Calculated properties

1. rhombohedral W5Nb2 (R-3m, rhombohedral), -1% biaxial strain in the (11-20) plane: MACE-MPA-0 (machine-learned potential) E(ε) − E(0) 5.095 meV atom⁻¹, direction-averaged in-plane stress σip (positive for tension) -5.006 GPa
2. Mg2AgAlTe4 (I-42m), -1% biaxial strain in the (100) plane: vdW-DF-cx CBM effective mass 0.15 m_0
3. orthorhombic TaSn2CrO8 (Immm, orthorhombic): r2SCAN+rVV10 CBM effective mass 0.82 m_0
4. tetragonal CoRhSr2N (P4/mmm, tetragonal): MACE-MPA-0 (machine-learned potential) frequency of the lowest Γ-point optical mode (negative values denote imaginary frequencies) 17.32 cm-1
5. Pb3SnSeSTe2 (Pm), Pm order with 40% unlike pairs: r2SCAN+rVV10 (remark: doubtful: it includes the strain energy of another functional's geometry) E_form -0.52 eV atom⁻¹
6. trigonal GeS2 (P3121, trigonal): r2SCAN (remark: doubtful: it includes the strain energy of another functional's geometry) E_form -0.32 eV atom⁻¹ [measured: GeS2 (P21/c): formation enthalpy -125 kJ/mol, or -0.431 eV per atom (at 298 K, by fluorine bomb calorimetry)]
7. cubic AlAg (Pm-3m, cubic), on the lattice of AgIn: PBEsol electronic DOS in a window of about ±0.2 eV centered on the Fermi energy 0.453 states/eV per atom, Fermi-surface average of vF 10.18 10⁵ m/s
8. tetragonal CoV5Si2 (P-4m2, tetragonal): r2SCAN crystal density 6.257 g/cm³, average nearest-neighbor distance 2.373 Å, lattice parameter along the a axis 4.604 Å, unit-cell edge length c 4.631 Å, mean Co-site bond distance (CN = 14) 2.682 Å
9. orthorhombic SnCdZn6Ca8 (Cmmm, orthorhombic): r2SCAN mean atomic volume 25.4 A^3/atom
10. rhombohedral SnIn4Se8 (R3m, rhombohedral), -1.5% uniaxial strain along [1-100]: PBEsol electronic DOS in a window of about ±0.4 eV centered on the Fermi energy 0.363 states/eV per atom, E(ε) − E(0) 0.661 meV atom⁻¹, longitudinal stress in uniaxial tension (+) or compression (−) -0.501 GPa
11. tetragonal CS2 (P42/mnm, tetragonal), at 1 GPa: r2SCAN+rVV10 (remark: without LO-TO splitting) ω_max(Γ) 1537 cm-1 [measured: CS2 (Cmce) at ambient pressure: highest zone-centre phonon 1530 cm⁻¹ (ATR infrared)]
12. monoclinic Mn2BeMgTe4 (Cm, monoclinic), +3% uniaxial strain along [010]: GW (G0W0@r2SCAN) calculated band gap 3.07 eV
13. rhombohedral MoRaF6 (R-3m, rhombohedral), -1% biaxial strain in the (11-20) plane: HSE06 calculated band gap 2.30 eV
14. trigonal Fe2Si (P-3m1, trigonal): PBEsol+SOC electronic DOS in a window of about ±0.2 eV centered on the Fermi energy 0.580 states/eV per atom, largest atomic spin magnetic moment 2.519 μ_B, maximum magnitude of the site-projected orbital moment 0.044 μ_B
15. hexagonal Ir3Ca5S12 (P-62m, hexagonal): r2SCAN electronic DOS in a window of about ±0.4 eV centered on the Fermi energy 0.644 states/eV per atom
16. rhombohedral CuAg3Se2 (R32, rhombohedral), -1% biaxial strain in the (11-20) plane: r2SCAN mean atomic volume 21.1 A^3/atom